Calculated properties

[DFT-PBEsol] ordered Hf₀.₇₅Ti₀.₂₅O₂ (space group Immm, no. 71), +1.5% [100] uniaxial strain: volume = 11.9 Å³ per atom
[MACE-MPA-0 (machine-learned potential)] ordered Y₂Mg₀.₅Zn₀.₅Te₄ (space group F-43m, no. 216), pressure: 0.5 GPa: volume = 34.7 Å³ per atom
[DFT (r2SCAN)] Cu₂HgSiTe₄ (space group Ama2, no. 40): volume = 28.1 Å³ per atom
[PET-OMat-S (machine-learned potential)] ordered LiTa₀.₅Nb₀.₅O₃ (space group R-3, no. 148), (0001) in-plane biaxial strain of +2%: volume = 11.2 Å³ per atom
[DFT-PBEsol] AlH₃ (space group R-3c, no. 167), (10-10) in-plane biaxial strain of -2.25%: volume = 7.7 Å³ per atom; vs experiment: unstrained AlH3 (Pnnm): volume 9.52 Å³/atom (293 K, diffraction)
[PET-MAD-S 1.6 (machine-learned potential)] Hf₂AuCuSi₄ (space group P-4m2, no. 115): volume = 15.9 Å³ per atom
[DFT-PBE] ordered Sc₀.₅In₀.₅N (space group R-3m, no. 166), (0001) in-plane biaxial strain of -2.4%: volume = 11.8 Å³ per atom
[DFT-PBEsol] ordered Zr₀.₈Hf₀.₂O₂ (space group R-3m, no. 166), (0001) in-plane biaxial strain of -1%: volume = 10.7 Å³ per atom
[DFT (r2SCAN)] Ta2MoLi (space group Fm-3m): volume = 16.2 Å³ per atom
[DFT-PBEsol] HfSnO₄ (space group P-4m2, no. 115): volume = 11.2 Å³ per atom
[MACE-MPA-0 (machine-learned potential)] MnNiF4 (space group Cmmm), +2.25% biaxial strain in the (100) plane: volume = 13.2 Å³ per atom
[PBE+rVV10L] trigonal Te, +0.75% [11-20] uniaxial strain: volume = 33.5 Å³ per atom; vs experiment: unstrained Te (P3121): volume 33.99 Å³/atom (diffraction)
[DFT-PBE] Sr₂TiTaO₆ (space group P4/mmm, no. 123): volume = 12.9 Å³ per atom
[DFT-PBEsol] Zr4Nb2CN5 (space group Pm), -1% biaxial strain in the (100) plane: volume = 11.3 Å³ per atom
[revPBE] NbP (space group I4₁md, no. 109), (001) in-plane biaxial strain of +1%: volume = 16.3 Å³ per atom
[DFT-PBEsol] MgZnO2 (space group Cm), +0.5% biaxial strain in the (010) plane: volume = 11.9 Å³ per atom
[DFT (r2SCAN)] HgZnSe2 (space group P3m1): volume = 26.0 Å³ per atom
[PBE+rVV10L] MoSTe (space group R3m, no. 160), (0001) in-plane biaxial strain of -1.5%: volume = 21.0 Å³ per atom
[DFT-PBEsol] CaHfNi₄Si₄ (space group C2/m, no. 12): volume = 14.0 Å³ per atom
[PET-OMat-S (machine-learned potential)] ordered Hg₀.₅Zn₀.₅S₀.₅Te₀.₅ (space group R3m, no. 160): volume = 28.2 Å³ per atom
[DFT-PBEsol] TaWCo₆ (space group P4/mmm, no. 123), (001) in-plane biaxial strain of -3.6%: volume = 10.9 Å³ per atom
[CHGNet 0.3.0 (machine-learned potential)] BaZrNi₁₀ (space group P6/mmm, no. 191), (0001) in-plane biaxial strain of -1%: volume = 13.8 Å³ per atom
[DFT (r2SCAN)] ordered Mg₀.₅Hg₀.₅Te (space group Fd-3m, no. 227): volume = 27.7 Å³ per atom
[DFT (LDA)] willemite-II Si₃N₄: volume = 9.4 Å³ per atom; vs experiment: Si3N4 (P63/m): volume 10.39 Å³/atom (150 K, diffraction)